DFT results

Compound; Symmetry; Theory; Result; measured
YSbTe; P4/nmm; r2SCAN+rVV10; net magnetic moment 0.00 μB/atom; -
Li2BeSiS4; I-4; r2SCAN+rVV10; formation energy -1.23 eV/atom; -
Bi2WO6; C2/m; HSE06; formation energy -1.62 eV/atom; Bi2WO6 (Pca21): formation enthalpy -1441 kJ/mol (oxide-melt solution calorimetry)
GaSn2Bi(01-18) slab; R3m; r²SCAN; surface energy 0.55 J/m2; -
ReAlGe; P4/nmm; r²SCAN; electronic permittivity by r2SCAN 18.51; -
Ni6ZnSb; Fm-3m; r²SCAN; "density 9.49 g/cm³; energy above competing phases 22 meV/atom; cohesive energy 4.10 eV/atom; states at Fermi level 0.56 per eV per atom"; -
Ni5Rh4; I4/mmm; LDA; volume 11.6 Å³/atom; -
C15 HfMo2(311) slab; -; r²SCAN; work function 3.94 eV; -
K2GeSi6O15; Cc; r²SCAN; bulk modulus 51 GPa; -
Ag2BeSnS4; I-42m; AMSET without the carriers' screening of phonons (r2SCAN's bands fitted to HSE06's, with spin-orbit coupling); "mobility of electrons at 600 K by AMSET 74 cm²/(V s); peak power factor with electrons at 600 K by AMSET 4.7 μW/(cm K²); Seebeck coefficient with 10¹⁹ electrons per cm³ at 600 K by AMSET -216 μV/K; peak figure of merit with electrons at 600 K for an assumed lattice 0.23; mobility of electrons at 600 K by AMSET along the second-best axis 86 cm²/(V s); rate at which polar phonons scatter electrons in the pure crystal at 600 K 83.2 per ps"; -
Ba2YBiO6; Fm-3m; HSE06+D3; "calculated least direct gap 4.34 eV; density 7.23 g/cm³; energy above competing phases 9 meV/atom"; -
Mn6RuRh(421) slab; P4/mmm; r²SCAN; work function 4.06 eV; -